Simulation summary

With HSE06, we obtain for anti-ReO3 cuprous nitride a volume of 13.9 Å³ per atom. In the lab, Cu3N (Pm-3m) shows a volume of 13.87 Å³/atom (diffraction).
Calculations on ordered Ga$_{0.2}$Al$_{0.8}$As (space group I$\bar{4}$m2) (uniaxial strain ε = +1% along [110]) with r²SCAN yield a volume of 22.9 Å³ per atom.
With HSE06, we obtain for rock-salt CdTe (space group Fm-3m) (+0.75% biaxial strain in the (111) plane) a volume of 28.2 Å³ per atom. In experiments on unstrained CdTe (F-43m), the volume is 34.01 Å³/atom (diffraction).
Calculations on C$_{10}$H$_{14}$O$_4$Pt (space group P$\bar{1}$) ((001) plane strained biaxially by -1.6%) with r2SCAN+D3(BJ) yield a volume of 8.9 Å³ per atom. Measurements on unstrained C10H14O4Pt (P-1) find a volume of 9.54 Å³/atom (200 K, diffraction).
Calculations on hafnium titanium molybdenum carbide (HfTi$_3$MoC$_5$) (space group R3m) with PET-OMat-S (machine-learned potential) yield a volume of 10.7 Å³ per atom.
Calculations on iridium tin telluride (IrSnTe$_4$) (space group C2) with PBEsol yield a volume of 26.7 Å³ per atom.
With PBEsol, we obtain for Co$_6$Zn$_3$Al$_2$Ga intermetallic (space group Cmmm) a volume of 11.3 Å³ per atom.
With PET-OMAD-S (machine-learned potential), we obtain for ordered Sn$_{0.2}$Ge$_{0.8}$S$_{0.4}$Te$_{0.6}$ (space group I4mm) a volume of 24.7 Å³ per atom.
Calculations on rubidium magnesium zinc sulfide (Rb$_2$MgZn$_2$S$_4$) (space group C2/m) with LDA yield a volume of 21.9 Å³ per atom.
Calculations on ordered Mg$_3$Pd$_4$Sb$_{0.5}$As$_{0.5}$ (space group P2/m) with PET-MAD-S 1.6 (machine-learned potential) yield a volume of 16.0 Å³ per atom.
Calculations on MoIrCo$_5$Al intermetallic (space group Amm2) ((100) plane strained biaxially by -1.5%) with GAM yield a volume of 11.6 Å³ per atom.
With PET-OMAD-S (machine-learned potential), we obtain for indium bismuth selenide (InBiSe$_2$) (space group R3m) (R3m atomic arrangement with 55% mixed pairs) a volume of 27.5 Å³ per atom.
Calculations on MgHfPt$_4$Ga$_2$ intermetallic (space group Amm2) with MACE-MPA-0 (machine-learned potential) yield a volume of 16.7 Å³ per atom.
Calculations on Ni$_5$Al$_3$ intermetallic (space group P3m1) (spin-polarized, FM) with PBEsol yield a volume of 11.9 Å³ per atom.
Calculations on Ag2Se (space group Cmcm) with PBEsol yield a volume of 21.6 Å³ per atom. As measured, Ag2Se (P212121) has a volume of 19.80 Å³/atom (diffraction).
With PBEsol, we obtain for lead chromium fluoride (PbCrF$_6$) (space group R$\bar{3}$) a volume of 15.2 Å³ per atom.